1. monoclinic C<sub>3</sub>IN in P2<sub>1</sub>/m, at a pressure of 1.5 GPa: r2SCAN+rVV10 calculated band gap 3.15 eV
2. wurtzite CdSe in P6<sub>3</sub>mc, [11-20] axis strained by -2.25%, remaining dimensions unchanged: HSE calculated band gap 1.55 eV [measured: unstrained CdSe (P63mc): band gap = 1.7 eV (bulk)]
3. In in I4/mmm, +3% biaxial strain in the (100) plane, other dimensions held: HSE calculated band gap 0.00 eV [measured: unstrained In (I4/mmm): band gap = 0 eV (a metal, no gap)]
4. orthorhombic Rb<sub>4</sub>AlGa<sub>3</sub>Si<sub>2</sub>Ge<sub>2</sub> in Imm2: r2SCAN-L calculated band gap 0.28 eV
5. monoclinic Fr<sub>2</sub>K<sub>3</sub>I<sub>2</sub>Br<sub>3</sub> in C2/m: GGA-PBEsol calculated band gap 3.68 eV
6. cubic SnAgGe in F-43m, cell parameters taken from SnPtGe: GGA-PBEsol calculated band gap 0.00 eV
7. rhombohedral Bi<sub>4</sub>S<sub>3</sub> in R-3m, cell parameters taken from Bi<sub>4</sub>Se<sub>3</sub>: HSE06+D3(BJ) calculated band gap 0.00 eV
8. monoclinic La<sub>2</sub>YLuPSbBi<sub>2</sub> in Pm: HSE calculated band gap 0.00 eV
9. orthorhombic Cs<sub>2</sub>RbAgF<sub>4</sub> in Immm: vdW-DF3-opt2 calculated band gap 2.24 eV
10. monoclinic Ta<sub>5</sub>Co in P2/m: SCAN+rVV10 calculated band gap 0.00 eV
11. monoclinic In<sub>2</sub>Si<sub>2</sub>O<sub>7</sub> in P2<sub>1</sub>/c: GGA-PBEsol calculated band gap 2.86 eV
12. MgCd3Te4 in Pmm2, +3.6% shear strain between [001] and [010]: r²SCAN calculated band gap 1.50 eV